Computed values

| crystal | space group | case | functional | remark | result | experimental value |
|---|---|---|---|---|---|---|
| CaPbSn2O6 | P4/mmm, No. 123 | at a pressure of 5 GPa | DFT-PBEsol | - | (V − V_0)/V_0 -2.826 % | - |
| ordered Si0.5Ge0.5 | I-4m2, No. 119 | - | DFT-PBEsol | - | unit-cell parameter a 4.931 Å; length of lattice vector c 2.751 Å; density 5.002 g/cm³; average nearest-neighbor distance ⟨d_NN⟩ 2.559 Å; minimum Si–neighbor distance d_min 2.559 Å | - |
| GaAl2P2As | Imm2 | +3% shear strain between [001] and [100] | PBE0@PBE | - | calculated minimum direct band gap 2.888 eV | - |
| InAsNi2O6 | R3, No. 146 | with the lattice vectors of InSbNi2O6 | CHGNet 0.3.0 (machine-learned potential) | - | lowest zone-center optical phonon frequency (negative if imaginary) 89.53 cm⁻¹ | - |
| PtBi2 | P-3m1, No. 164 | C2/m starting geometry | SevenNet-l3i5 (machine-learned potential) | - | mean atomic volume 27.8 A^3/atom | PtBi2 (Pa-3): volume 25.09 Å³/atom (diffraction) |
| Mg4Ga2O7 | P63/mmc | - | DFT-PBEsol | - | reciprocal of the direction-averaged inverse hole effective mass 2.591 m_0 | - |
| HfS2 | - | two-dimensional (2D) nanosheet | DFT-PBE | - | EA 5.09 eV | - |
| MgCd2 | C2/m | - | DFT-PBE | - | density of states within about 0.2 eV of the Fermi energy 0.281 states/eV per atom | - |
| MoSn2 | P6222, No. 180 | (0001) in-plane biaxial strain of -1.6% | DFT-PBE | - | calculated E_gap 0.23 eV | - |
| RuNiSi2 | Pmc21, No. 26 | - | PET-OMat-S (machine-learned potential) | - | arithmetic mean of the Voigt and Reuss shear moduli 102.3 GPa; polycrystalline Young's modulus (Hill) 260.5 GPa; polycrystalline Poisson's ratio ν (Hill average) 0.273; aggregate compressional wave velocity V_P 6.868 km/s; shear sound speed (polycrystalline) 3.839 km/s; Debye temperature from elastic constants 542.4 K | - |
| GaYN2 | P3m1, No. 156 | - | PET-OMAD-S (machine-learned potential) | - | formation enthalpy -0.94 eV/atom | - |
| Hf2ZrTiS8 | P-42m, No. 111 | at a pressure of 5 GPa | GLLB-SC | - | calculated minimum direct band gap 1.477 eV | - |
| rock-salt TiN | Fm-3m, No. 225 | (001) in-plane biaxial strain of +2% | GFN1-xTB (tight binding) | - | energy difference ΔE with respect to the unstrained lattice 9.177 meV per atom; mean biaxial stress (tension positive) 7.078 GPa | - |
| MgSiO3 | R3c, No. 161 | (0001) in-plane biaxial strain of +2.4% | RPBE | - | reciprocal of the direction-averaged inverse hole effective mass 1.931 m_0 | - |
| wurtzite HgTe | - | (11-20) in-plane biaxial strain of -0.75% | PET-MAD-S 1.6+D3(BJ) (machine-learned potential) | - | energy difference ΔE with respect to the unstrained lattice 0.588 meV per atom; mean biaxial stress (tension positive) -0.407 GPa | - |
| Co3Cu4Ti | P3m1, No. 156 | - | SevenNet-0 (machine-learned potential) | without LO-TO splitting | highest phonon wavenumber at q = 0 (without LO–TO splitting) 293 cm⁻¹ | - |
| Lu | P63/mmc, No. 194 | (0001) in-plane biaxial strain of +3% | DFT-r2SCAN | - | density of states within about 0.2 eV of the Fermi energy 1.679 states/eV per atom; mean magnitude of the group velocity on the Fermi surface 3.001 10⁵ m/s; mean biaxial stress (tension positive) 3.079 GPa | - |
| NbMoS2Se2 | P-6m2 | -1.5% biaxial strain in the (0001) plane | PBE+D3(BJ) | - | lattice strain perpendicular to the (0001) planes 0.524 % | - |
| ordered GeS0.5Se0.5 | - | two-dimensional (2D) nanosheet, ε_biax = +1% in plane | PET-OMat-S (machine-learned potential) | doubtful: it relaxed to a cell whose proportions differ from the given one's by over 8% | lowest zone-center optical phonon frequency (negative if imaginary) 74.51 cm⁻¹ | - |
| In2GaSb3 | P3m1 | - | PET-OMat-S (machine-learned potential) | - | formation enthalpy -0.10 eV/atom | - |
| WS2 | P63/mmc, No. 194 | - | SevenNet-l3i5+D3(BJ) (machine-learned potential) | - | bulk modulus K 57 GPa | bulk modulus 61 GPa |
| ordered AlP0.75As0.25 | Amm2, No. 38 | - | GLLB-SC | - | electron effective mass m* 0.32 m_0 | - |
| BaB2S4 | Cc, No. 9 | biaxially strained by +2.4% in the (100) plane, cell otherwise fixed | RPBE | - | reciprocal of the direction-averaged inverse hole effective mass 1.984 m_0 | - |
| Ir2PtRuSi4 | Pm | - | rSCAN | - | density of states within about 0.2 eV of the Fermi energy 0.309 states/eV per atom | - |
| InGa2AlO6 | R3, No. 146 | - | r2SCAN0 | - | calculated E_gap 5.59 eV | - |
| InGaAl4As6 | C222, No. 21 | biaxially strained by +2.4% in the (001) plane, cell otherwise fixed | HSE06@PBE | - | calculated minimum direct band gap 1.516 eV | - |
| CdMgC2S6 | R-3 | - | DFT-PBE | - | mean atomic volume 19.8 A^3/atom | - |
| Mo2Ru3Ag3 | Amm2, No. 38 | - | DFT-PBEsol | - | maximum distance from Ru to its first-shell neighbors 3.117 Å | - |
| Ge2TiO6 | P-3m1, No. 164 | with the lattice vectors of Hf2TiO6 | DFT-PBEsol | - | calculated minimum direct band gap 0.855 eV | - |
| Sn3PbSe2Te2 | I4/mmm, No. 139 | (001) in-plane biaxial strain of +3% | MACE-MPA-0 (machine-learned potential) | - | energy difference ΔE with respect to the unstrained lattice 16.64 meV per atom; mean biaxial stress (tension positive) 2.667 GPa | - |
| SrAl2ZrO6 | R32, No. 155 | with the lattice vectors of BaAl2ZrO6 | DFT-PBEsol | - | calculated minimum direct band gap 3.507 eV | - |
| TaNbW2S4Se4 | P-6m2 | +1.6% biaxial strain in the (0001) plane | LDA (VWN) | doubtful: it includes the strain energy of another functional's geometry | energy difference ΔE with respect to the unstrained lattice 15.72 meV per atom | - |